Computed values

r2SCAN gives Sc4S (#166) (at 0.5 GPa) a D(E) averaged from about 0.2 eV below to about 0.2 eV above EF of 1.227 states/eV per atom.
Experimentally, KZnF3 (Pm-3m) has a thermal conductivity of 5.5 W/(m K) (295 K). r2SCAN predicts that cubic perovskite KZnF3 has a lowest zone-centre optic mode frequency (negative when imaginary) of 131.9 cm⁻¹, an average κL at 300 K of 3.287 W/(m·K) and a κl,avg (300 K, no isotope scattering) of 3.298 W/(m·K).